Computed values

According to r2SCAN, Sc2GaAlO6 (space group P21/c) has an ε_inf of 4.29, a frequency of the softest optical mode at the Brillouin-zone center of 123 1/cm and an ω_max(Γ) with LO–TO splitting of 781 1/cm.

At the PBEsol, on the structure from r2SCAN level, double perovskite Ca₂GdTaO₆ shows an ε_inf of 4.60.

According to HSE06, Sc₂ZrO₅ (space group Cmcm, No. 63) has an ε_inf of 3.69, a frequency of the softest optical mode at the Brillouin-zone center of 119 1/cm and an ω_max(Γ) with LO–TO splitting of 838 1/cm.

At the r2SCAN level, BeSn2Si2O7 (space group P-421m) shows an ε_inf of 3.99, a frequency of the softest optical mode at the Brillouin-zone center of 46 1/cm and an ω_max(Γ) with LO–TO splitting of 1079 1/cm.

At the r2SCAN level, BaTa2O6 (space group P-31m) shows an ε_inf of 3.70, a frequency of the softest optical mode at the Brillouin-zone center of 18 1/cm and an ω_max(Γ) with LO–TO splitting of 774 1/cm.

According to r2SCAN, Hf₃GeO₈ (space group I4̄2m, No. 121) has an ε_inf of 4.53, a frequency of the softest optical mode at the Brillouin-zone center of 92 1/cm and an ω_max(Γ) with LO–TO splitting of 788 1/cm.

According to r2SCAN, pyrochlore La₂Hf₂O₇ (space group Fd3̄m, No. 227) has an ε_inf of 4.30, a frequency of the softest optical mode at the Brillouin-zone center of 52 1/cm and an ω_max(Γ) with LO–TO splitting of 758 1/cm.

According to r2SCANh, Ca₂LaSbO₆ (space group P2₁/c, No. 14) has an ε_inf of 3.64, a frequency of the softest optical mode at the Brillouin-zone center of 51 1/cm and an ω_max(Γ) with LO–TO splitting of 717 1/cm.

At the r2SCAN0 level, M-NdTaO₄ shows an ε_inf of 3.91, a frequency of the softest optical mode at the Brillouin-zone center of 110 1/cm and an ω_max(Γ) with LO–TO splitting of 861 1/cm. Measurements on it find an electronic permittivity of 4.57 (M-type fergusonite, I2/a, ceramic, 300 K, infrared reflectivity fit).